{"formula": "TlHfH2Cl8", "sg": "C2/m", "xc": "r²SCAN+rVV10", "total DOS at the Fermi energy calculated with SOC [per eV per atom]": 0.13}
{"formula": "ordered Mg2.5Zn0.5Ga", "sg": "P63/mmc, No. 194", "xc": "r²SCAN", "D(EF) [per eV per atom]": 0.27}
{"formula": "Cs3Sn2(SO4)2Cl3", "sg": "C2/m", "xc": "r²SCAN", "DOS effective mass md* of the conduction band [m_0]": 1.9, "300 K effective density of conduction-band states NC [per cm³]": 6.7e+19, "CB1–CB2 separation [eV]": 0.40, "hole mass [m_0]": 1.2, "effective hole mass for density of states calculations [m_0]": 3.0, "effective density of states for holes at room temperature [per cm³]": 1.3e+20}
{"formula": "Yb2FeC4", "sg": "Ibam", "xc": "r²SCAN", "bulk modulus B0 [GPa]": 104}
{"formula": "La2Rh3Si5", "sg": "Ibam", "xc": "r²SCAN", "avg. Im ε_inter for λ from 800 to 2500 nm": 33}
{"formula": "Hf2ZrZn", "sg": "P2/m, No. 10", "xc": "r²SCAN", "ε2^inter(0.5 eV)": 63, "ε2^inter(0.75 eV)": 46, "ε2^inter(1 eV)": 47, "ε2^inter(1.25 eV)": 36, "ε2^inter(1.5 eV)": 27, "ε2^inter(2 eV)": 23}
{"formula": "Ti2IrPdCu2Al2", "sg": "P-4m2, No. 115", "xc": "r²SCAN", "optical reflectivity R at 450 nm [%]": 40, "optical reflectivity R at 550 nm [%]": 49, "optical reflectivity R at 633 nm [%]": 55, "optical reflectivity R at 650 nm [%]": 56}
{"formula": "Hf3RhO", "sg": "Cmcm, No. 63", "xc": "r²SCAN", "bulk modulus B0 [GPa]": 181}
{"formula": "LaMg2Al2", "sg": "I4/mmm, No. 139", "xc": "r²SCAN", "modulus of rigidity [GPa]": 40.3, "elastic modulus (E) [GPa]": 97.1, "Poisson's ratio σ": 0.20, "D_calc [g/cc]": 3.31, "bulk modulus under hydrostatic loading [GPa]": 54.6, "Ranganathan–Ostoja-Starzewski anisotropy index": 0.30}
{"formula": "TaCoB", "sg": "P21/m, No. 11", "xc": "r²SCAN", "total DOS at the Fermi energy calculated with SOC [per eV per atom]": 0.37, "binding energy per atom relative to free atoms (SOC included) [eV per atom]": 6.71}
{"formula": "CuPd2PtO6", "sg": "Cmmm", "xc": "r²SCAN", "enthalpy of formation [eV per atom]": -0.59}
{"formula": "Nb5SnB2", "sg": "I4/mcm", "xc": "r²SCAN", "Vzz(Sn) [×10²¹ V/m²]": 4.62, "Sn-site field-gradient asymmetry parameter": 0.00, "Vzz(B) [×10²¹ V/m²]": 0.77, "B-site field-gradient asymmetry parameter": 0.02, "magnitude of the B quadrupole coupling constant [MHz]": 0.753, "max. NQR freq. (B) [MHz]": 0.376}
{"formula": "Sm3IrO7", "sg": "Pm, No. 6", "xc": "r²SCAN", "average electron effective mass [m_0]": 4.40}
{"formula": "Cs3BAs2", "sg": "C2/c, No. 15", "xc": "r²SCAN+rVV10", "average electron effective mass [m_0]": 0.64}
{"formula": "TaRh4Al5", "sg": "P4/mmm, No. 123", "xc": "r²SCAN", "modulus of rigidity [GPa]": 109, "elastic modulus (E) [GPa]": 277, "Poisson's ratio σ": 0.27, "D_calc [g/cc]": 8.71, "bulk modulus under hydrostatic loading [GPa]": 201, "Ranganathan–Ostoja-Starzewski anisotropy index": 0.21}
{"formula": "MgBeSi2As4", "sg": "I-4, No. 82", "xc": "r²SCAN+SOC", "SO split-off energy [eV]": 0.28, "valence-band spin splitting [meV]": 0.00, "spin splitting of the conduction band [meV]": 0.00}
{"formula": "MnRh6Ir", "sg": "P4/mmm", "case": "193Ir Mössbauer spectrum", "xc": "r²SCAN", "isomer shift (IS) at the Ir site relative to Ir metal [mm/s]": 0.79}
{"formula": "Cu2Cd Laves phase", "sg": "P63/mmc", "xc": "r²SCAN", "average Bader charge of Cu [e]": -0.15, "average Bader charge of Cd [e]": 0.29}
{"formula": "C3H10Cl2N2Pd", "sg": "Pbcm", "xc": "r²SCAN+rVV10", "average volume per atom [Å^3/atom]": 10.0, "measured": "volume 10.75 Å³/atom (296 K, diffraction)"}
{"formula": "CoPt2Cu", "sg": "Cmmm, No. 65", "xc": "r²SCAN", "total DOS at the Fermi energy calculated with SOC [per eV per atom]": 0.61, "binding energy per atom relative to free atoms (SOC included) [eV per atom]": 4.83}
{"formula": "Sc4MgIr2Cu", "sg": "R-3m", "xc": "r²SCAN", "D(EF) [per eV per atom]": 0.65}
{"formula": "Zr2CrZn", "sg": "P4/mmm, No. 123", "xc": "r²SCAN", "magnitude of the Cr quadrupole coupling constant [MHz]": 2.76, "max. NQR freq. (Cr) [MHz]": 1.38, "Vzz(Zn) [×10²¹ V/m²]": 0.46, "Zn-site field-gradient asymmetry parameter": 0.00, "magnitude of the Zn quadrupole coupling constant [MHz]": 1.34, "max. NQR freq. (Zn) [MHz]": 0.403}
{"formula": "C8H18O4S4", "sg": "C2/c, No. 15", "xc": "r²SCAN+rVV10 shifted to the HSE06 gap", "direct absorption onset at α = 1 μm⁻¹ [eV]": 5.24, "calculated E_onset − Eg [eV]": 0.03, "direct absorption onset at α = 10 μm⁻¹ [eV]": 5.26, "direct contribution to the absorption coefficient at 589 nm [per μm]": 0.00, "theoretical maximum power conversion efficiency of a 0.5 μm thick solar cell from direct absorption [%]": 0.0}
{"formula": "Ca6Mg2P", "sg": "Fm-3m, No. 225", "xc": "r²SCAN", "average volume per atom [Å^3/atom]": 35.6}
{"formula": "sodium ferrite (NaFeO2)", "sg": "Pna21, No. 33", "xc": "r²SCAN+U", "convex hull distance ΔE_hull [meV/atom]": 0.0, "D_calc [g/cc]": 3.39, "measured": "density 3.36 g/cm³ (β, orthorhombic, calculated from X-ray cell)"}
{"formula": "Nd3Ni2Sn7", "sg": "Cmmm", "xc": "r²SCAN", "D(EF) [per eV per atom]": 0.29}
{"formula": "DyRhGe", "sg": "Pnma, No. 62", "xc": "r²SCAN", "avg. Im ε_inter for λ from 800 to 2500 nm": 28}
{"formula": "Li3Tl3CaI8", "sg": "R-3m, No. 166", "xc": "r²SCAN+rVV10", "electron occupation of the 6s subshell per thallium atom": 2.0, "centre of gravity of the occupied Tl 6s states with respect to the top of the valence band [eV]": -4.31, "electron occupation of the 6p subshell per thallium atom": 1.0, "electron occupation of the 5p subshell per iodine atom": 5.5, "centre of gravity of the occupied I 5p states with respect to the top of the valence band [eV]": -1.86}
{"formula": "YSc4S6", "sg": "Cmcm, No. 63", "xc": "r²SCAN", "Vzz(Y) [×10²¹ V/m²]": 9.67, "Y-site field-gradient asymmetry parameter": 0.69}
{"formula": "CsLiZnTe2", "sg": "I-4m2", "xc": "r²SCAN+rVV10", "average volume per atom [Å^3/atom]": 30.7}
{"formula": "EuSc3(BO3)4", "sg": "C2/c, No. 15", "xc": "r²SCAN", "electron occupation of the 5d subshell per europium atom": 1.0, "centre of gravity of the occupied Eu 5d states with respect to the top of the valence band [eV]": -3.05, "electron occupation of the 4f subshell per europium atom": 6.2, "centre of gravity of the occupied Eu 4f states with respect to the top of the valence band [eV]": -1.14, "electron occupation of the 3d subshell per scandium atom": 1.1, "centre of gravity of the occupied Sc 3d states with respect to the top of the valence band [eV]": -3.17}
{"formula": "Ca3Pt2Zn2As4", "sg": "P-3m1, No. 164", "xc": "r²SCAN", "avg. Im ε_inter for λ from 800 to 2500 nm": 5.1}